{"compound": "Sc3RuGa3Ge2", "space_group": "P-62m, #189", "method": "LAK", "heat of formation [eV atom⁻¹]": -0.71}
{"compound": "La5C", "space_group": "R-3m, #166", "method": "r²SCAN+D3(BJ)", "near-Fermi-level density of states (DOS, window half-width ≈ 0.2 eV) [states/eV per atom]": 0.986}
{"compound": "TaNi2", "space_group": "Fd-3m, #227", "method": "HSE06", "remark": "without LO-TO splitting", "top zone-centre optical mode [cm^-1]": 399}
{"compound": "Hg4S2SeTe", "space_group": "Amm2, #38", "method": "Stillinger-Weber (force field)", "lowest Γ-point phonon frequency excluding acoustic modes (imaginary reported as negative) [cm^-1]": 44.07}
{"compound": "Zr3GeO8", "space_group": "Pmmm, #47", "method": "r2SCAN", "calculated direct band gap [eV]": 1.972}
{"compound": "Ba2Ag5SbSe5S", "space_group": "Cm", "method": "DD-RSH-CAM+SOC", "calculated band gap [eV]": 1.57}
{"compound": "Ga2PbBr6", "space_group": "R3, #146", "method": "GLLB-SC", "me* [mₑ]": 0.65}
{"compound": "CdZn2SSe2", "space_group": "I-4m2, #119", "method": "HSE06", "volume per atom [Å³ per atom]": 23.8}
{"compound": "Be2Cd2SeTe3", "space_group": "Fmm2, #42", "method": "r2SCAN", "volume per atom [Å³ per atom]": 26.9}
{"compound": "SrCaSc4O8", "space_group": "F-43m, #216", "system": "(110) plane strained biaxially by +2.25%, remaining dimensions unchanged", "method": "HSE06", "calculated band gap [eV]": 5.35}
{"compound": "CdI2-type SiS2", "space_group": "P-3m1", "system": "+2.25% uniaxial strain along [11-20]", "method": "rev-vdW-DF2", "remark": "without LO-TO splitting", "top zone-centre optical mode [cm^-1]": 549, "measured": "unstrained SiS2 (bulk chain structure of edge-sharing tetrahedra, Ibam): highest zone-centre phonon = 630 cm⁻¹ (Raman)"}
{"compound": "Ba2PI", "space_group": "P-3m1, #164", "method": "PBEsol", "volume per atom [Å³ per atom]": 38.7}
{"compound": "Ca5Se4Te", "space_group": "I4/m", "method": "SevenNet-l3i5 (machine-learned potential)", "heat of formation [eV atom⁻¹]": -1.93}
{"compound": "Ra4SrO5", "space_group": "I4/m, #87", "method": "PBEsol", "hole eff. mass (directional harmonic avg.) [mₑ]": 0.899, "polycrystalline shear modulus in the Voigt-Reuss-Hill approximation [GPa]": 34.26, "Hill-averaged Young's modulus [GPa]": 88.29, "C11 [GPa]": 120.2, "C12 [GPa]": 48.35}
{"compound": "Ti2FeH2", "space_group": "I4/mmm, #139", "method": "PET-OMat-S (machine-learned potential)", "volume per atom [Å³ per atom]": 9.6}
{"compound": "Cu2AgZn", "space_group": "P4mm, #99", "method": "HSE06", "calculated band gap [eV]": 0.00}
{"compound": "Zn5S2Se2Te", "space_group": "R3m, #160", "method": "LDA", "volume per atom [Å³ per atom]": 21.5}
{"compound": "RhGaS", "space_group": "Pmn2_1, #31", "system": "+1% uniaxial deformation along [010]", "method": "PET-MAD-S 1.6 (machine-learned potential)", "volume per atom [Å³ per atom]": 16.3}
{"compound": "NbGaF6", "space_group": "P312, #149", "method": "PBEsol", "heat of formation [eV atom⁻¹]": -2.75}
{"compound": "MgRu2Al3", "space_group": "P4/mmm, #123", "method": "PBEsol", "volume per atom [Å³ per atom]": 14.7}
{"compound": "GeSb2Se4", "space_group": "R-3m, #166", "system": "under an applied pressure of 1 GPa", "method": "r²SCAN+rVV10", "volume strain εV [%]": -2.393}
{"compound": "Ba2ScSnO6", "space_group": "Fm-3m, #225", "method": "r2SCAN", "heat of formation [eV atom⁻¹]": -2.82}
{"compound": "LiScIrAs", "space_group": "F-43m, #216", "method": "MS2", "near-Fermi-level density of states (DOS, window half-width ≈ 0.2 eV) [states/eV per atom]": 0.079}
{"compound": "HfMo3N4", "space_group": "Pm-3m", "system": "on the lattice of HfTi3N4", "method": "r²SCAN+D3(BJ)", "near-Fermi-level density of states (DOS, window half-width ≈ 0.2 eV) [states/eV per atom]": 0.684}
{"compound": "Cu4HgO5", "space_group": "I4/m, #87", "method": "PBEsol", "remark": "without LO-TO splitting", "top zone-centre optical mode [cm^-1]": 661}
{"compound": "Ba3NF3", "space_group": "P2_1/m, #11", "method": "LDA", "remark": "doubtful: it includes the strain energy of another functional's geometry", "heat of formation [eV atom⁻¹]": -2.83}
{"compound": "Ba2SrPbSe4", "space_group": "P2/m", "system": "+2.25% biaxial strain in the (001) plane", "method": "PET-OMat-S (machine-learned potential)", "volume per atom [Å³ per atom]": 34.7}
{"compound": "Li2PbGeS4", "space_group": "I-42m, #121", "method": "r2SCAN", "lowest Γ-point phonon frequency excluding acoustic modes (imaginary reported as negative) [cm^-1]": 12.97, "ε∞ (isotropic average)": 6.695, "isotropically averaged refractive index n(λ → ∞)": 2.587, "birefringence Δn (ne − no)": 0.011}
{"compound": "tetragonal zircon BiVO4", "system": "+4.5% uniaxial deformation along [001]", "method": "PET-OMAD-S (machine-learned potential)", "total energy per atom referenced to zero strain [meV/atom]": 16.18, "σ (uniaxial, tension positive) [GPa]": 7.675}
{"compound": "NaScTe2", "space_group": "P-3m1, #164", "method": "LDA", "bulk modulus K [GPa]": 40}
{"compound": "HfTiNbCu", "space_group": "P4mm", "method": "SevenNet-l3i5 (machine-learned potential)", "remark": "doubtful: it relaxed to a cell whose proportions differ from the given one's by over 8%", "bulk modulus K [GPa]": 131}
{"compound": "CsAg2F3", "space_group": "Immm", "method": "HSE06", "calculated band gap [eV]": 2.41}